{"compound": "Cu", "space_group": "Fm-3m", "system": "Al(Cu), 1 of 27 replaced", "method": "PET-MAD-S 1.6 (machine-learned potential)", "ΔE_sub [eV]": -0.66}
{"compound": "SnZrBa2O6", "space_group": "P4/mmm", "system": "Sr(Ba), 1 of 6 replaced", "method": "HSE06@PBE", "computed largest eigenvalue gap in the neighborhood of the Fermi level [eV]": 4.108, "computed HOMO-LUMO gap [eV]": 4.108, "experiment": "undoped BaZr0.5Sn0.5O3 (alloy, Pm-3m): band gap 4.2 eV (UV-vis diffuse reflectance at room temperature)"}
{"compound": "fcc Au", "method": "PBEsol", "remark": "doubtful", "density of states N(E) averaged over approximately EF ± 0.4 eV [states/eV per atom]": 0.275}
{"compound": "Bi3Pt4Sb5", "space_group": "R3", "method": "vdW-DF-cx", "density of states N(E) averaged over approximately EF ± 0.4 eV [states/eV per atom]": 0.263}